Simulation summary

crystal, symmetry, system, method, remark, result, measured
rhombohedral MgSiAs2, R-3m, +3% isotropic strain within the (0001) plane, WC, -, computed band-gap energy 0.00 eV, unstrained MgSiAs2 (I-42d): band gap = 1.83 eV
tetragonal SiGa, I-4m2, -, PBE, -, D_calc 4.715 g/cc; nearest-neighbor distance averaged over all atoms 2.605 angstrom; a-axis length 5.029 angstrom; lattice constant c 2.724 angstrom; average nearest-neighbor distance at the 6-coordinate Ga site 2.645 angstrom, -
orthorhombic ordered Si0.5Sn0.5O2, Cmmm, -, PBE, -, electron effective mass 0.25 m₀, -
cubic KAlO2, Fd-3m, fixed RbAlO2 cell, HSE06@PBE, -, computed direct band gap 4.450 eV, -
zinc-blende TiC, F-43m, -, GFN1-xTB (tight binding), -, longitudinal sound speed in the polycrystalline material 7.583 km s⁻¹; transverse sound velocity vt of the polycrystalline aggregate 3.160 km s⁻¹; Debye temperature (elastic) 465.3 K, "TiC (Fm-3m): longitudinal speed of sound = 10.12 km/s (ceramic, ultrasonic pulse-echo), transverse speed of sound = 6.1 km/s (ceramic, 96% dense, pulse-echo ultrasonic), Debye temperature = 841 K"
Sb2Te3, -, "atomically thin sheet, in-plane strain: +1.5%, biaxial", PBEsol+D3(BJ), -, electron effective mass 0.09 m₀, -
tetragonal NaScMn2O6, I-42m, -, PW91, not the ground state; doubtful: it includes the strain energy of another functional's geometry, ΔEf -2.20 eV per atom, -
rhombohedral BP, R-3m, -, PET-OMat-S+D3(BJ) (machine-learned potential), -, K0 162 GPa, "BP (diamond-like, F-43m): bulk modulus = 174 GPa"
hexagonal MnTaS4, P-6m2, at a pressure of 0.5 GPa, rev-vdW-DF2, -, a-axis length 3.213 angstrom; lattice constant c 11.74 angstrom; D_calc 5.762 g/cc; nearest-neighbor distance averaged over all atoms 2.379 angstrom; average nearest-neighbor distance at the 6-coordinate Mn site 2.306 angstrom, -
orthorhombic AuCdPb8, C222, -, MACE-MPA-0 (machine-learned potential), without LO-TO splitting, highest optical phonon frequency at Γ 108 1/cm, -
rhombohedral ordered LiTa0.5Nb0.5O3, R3, "ε_biax = -2.25% in the (11-20) plane, all other strains zero", vdW-DF-cx, -, computed direct band gap 3.573 eV, -
orthorhombic VNbTa2Si2, Amm2, at a pressure of 6 GPa, r2SCAN, -, atomic volume 15.1 A^3/atom, -